(CH8N5)(C4N5) (P21): theory against experiment

Volume. In the lab it is 10.50 Å³/atom (200 K, diffraction). Calculations give 9.81 Å³/atom with r2SCAN+rVV10, 10.51 Å³/atom with r2SCAN meta-GGA and 11.05 Å³/atom with DFT (PBEsol).